According to HSE06@PBE, periclase (MgO) ((111) biaxial strain, ε = +4.5%) has a computed smallest direct gap of 5.481 eV. As measured, unstrained MgO (Fm-3m) has a band gap of 7.83 eV.
At the r²SCAN level, CrB-type YbSi (remark: doubtful: the average over energy may be far from the value at the Fermi level itself, and can even change the other way) shows a density of states within about 0.2 eV of the Fermi level of 3.083 states/eV per atom.
At the GFN1-xTB (tight binding) level, the niobium rhenium sulfide Nb₃ReS₈ (R3m, #160) shows a lowest optical phonon at the zone centre (negative if imaginary) of 97.42 cm⁻¹.
According to GW (G0W0 from PBE), the scandium indium aluminum nitride ScInAlN₃ (I4mm, #107) has a computed band gap of 1.93 eV.
At the GGA-PBE level, the yttrium cobalt silicide YCo₂Si (P6₃/mmc, #194) shows a computed gap between filled and empty bands at the mesh's k-points, which can be wider than the band gap (0 if under 0.1 eV) of 0.00 eV.
According to GGA-PBE, Ti2MnFe (P4/mmm) has a formation energy of -0.35 eV/atom.
According to GGA-PBEsol, YMn3V3Ge6 (P6mm) has a volume of 14.5 Å³/atom.
At the PBE+D3(BJ) level, CuTe2I (P21/c) (remark: doubtful: it relaxed to a cell whose proportions differ from the given one's by over 8%) shows a computed band gap of 0.66 eV. In the lab, it shows an optical gap of 1.2 eV (single crystal, 298 K, spectral reflectance).
According to GGA-PBEsol, the In-Ni-Ag compound In₂NiAg (F4̄3m, #216) has a volume of 17.5 Å³/atom.
According to PBE0@PBE, a 2D sheet of Sn₂SSe has a computed band gap of 1.85 eV.
According to GGA-PBE, monoclinic ZrO₂ (P2₁/c, #14) ((001) biaxial strain, ε = +1.5%) has a lattice constant a of 5.270 Å, a lattice constant b of 5.323 Å, a lattice constant c of 5.320 Å, a density of 5.575 g/cm³, a mean distance to the nearest neighbour of 2.119 Å and a shortest distance from Zr to its first shell of neighbours of 2.086 Å. Experiment gives ZrO2 (P21/c) a = 5.147, b = 5.205, c = 5.319 Å (powder XRD, on the paper's own axes). Experiment gives unstrained ZrO2 (baddeleyite, P21/c) a density of 5.85 g/cm³.
At the r²SCAN level, ZrMoCS (P3m1) (P3m1 order with 50% unlike pairs) shows a computed band gap of 0.00 eV.
At the HSE level, the gallium aluminum phosphide GaAl₄P₅ (I4̄m2, #119) ((001) biaxial strain, ε = -0.5%) shows a computed smallest direct gap of 2.479 eV.
According to r²SCAN, the zirconium tin sulfide ZrSnS₄ (P3̄m1, #164) (remark: doubtful: it includes the strain energy of another functional's geometry) has a formation energy of -1.14 eV/atom.
At the PW91 level, SiGeO₄ (P2₁, #4) ((001) biaxial strain, ε = +3%) (remark: doubtful) shows a hole mass (harmonic mean over directions) of 2.774 m_e.
At the PET-OMat-S (machine-learned potential) level, SnGeSb₄Te₈ (P2/m, #10) shows a formation energy of -0.02 eV/atom.
According to PET-OMat-S (machine-learned potential), the lanthanum scandium thallium carbide La₃Sc₃Tl₂C₂ (P4̄m2, #115) has a lowest optical phonon at the zone centre (negative if imaginary) of -231.2 cm⁻¹.
According to MACE-MPA-0 (machine-learned potential), the Fe-Pt-Ni compound Fe₂PtNi (P2/m, #10) has a lowest optical phonon at the zone centre (negative if imaginary) of 77.34 cm⁻¹.
At the GGA-PBEsol level, the aluminum gallium phosphide AlGa₃P₄ (P4̄3m, #215) shows an electron effective mass of 0.31 m_e.
At the PET-OMat-S (machine-learned potential) level, YLu2ScO6 (R3) (+1% biaxial strain in the (11-20) plane, other dimensions held) shows an energy relative to the unstrained cell of 2.525 meV/atom and a mean in-plane stress, positive in tension of 2.777 GPa.
At the GGA-PBEsol level, fluorite-type BaCl₂ (remark: doubtful) shows an electron effective mass of 0.89 m_e.
At the TPSS level, GdFeO3-type SrRuO₃ ((100) biaxial strain, ε = -1.2%) shows a computed band gap of 0.00 eV. Experiment gives unstrained SrRuO3 (Pnma) a band gap of 0 eV (a metal, no gap).
At the GGA-PBEsol level, Si₃GeSn₂ (Imm2, #44) shows a volume of 24.9 Å³/atom.
According to GGA-PBE, the indium tungsten oxide In₂WO₆ (P4₂/mnm, #136) (+2% biaxial (001) strain at constant perpendicular cell length) has a lowest optical phonon at the zone centre (negative if imaginary) of 50.00 cm⁻¹.
According to GGA-PBE, a sheet of WMoO6 (+1.6% biaxial strain in its plane) has an energy relative to the unstrained cell of 4.481 meV/atom and a mean in-plane stress, positive in tension of 2.698 N/m.
According to SCAN, the magnesium titanium oxide MgTi₂O₄ (Fd3̄m, #227) ((001) biaxial strain, ε = -1.6%) has a density of states within about 0.4 eV of the Fermi level of 0.571 states/eV per atom.
At the PBE+D3(BJ) level, WSnS₃Se (P3m1, #156) shows a lattice constant a of 3.398 Å, a lattice constant c of 12.09 Å, a density of 6.559 g/cm³ and a mean distance to the nearest neighbour of 2.525 Å.
At the GGA-PBE level, the yttrium aluminum nitride Y₂Al₃N₅ (R3̄m, #166) (remark: doubtful: it includes the strain energy of another functional's geometry) shows a formation energy of -1.36 eV/atom.
At the PET-OMAD-S (machine-learned potential) level, InGa3O6 (R3) (-2% biaxial strain in the (0001) plane) shows an energy relative to the unstrained cell of 10.62 meV/atom and a mean in-plane stress, positive in tension of -8.271 GPa.
According to AM05, CrB-type ThRh has a volume of 22.3 Å³/atom.
At the revPBE level, the iron tin arsenide Fe₆SnAs (P6̄m2, #187) ((0001) biaxial strain, ε = -3%) shows a density of states within about 0.2 eV of the Fermi level of 0.651 states/eV per atom, a spin polarisation near the Fermi level of -5.70 % and a largest spin moment on one atom of 2.353 μB.
At the GGA-PBEsol level, Pb4Se3Te (R-3m) (remark: doubtful) shows a hole mass (harmonic mean over directions) of 0.100 m_e.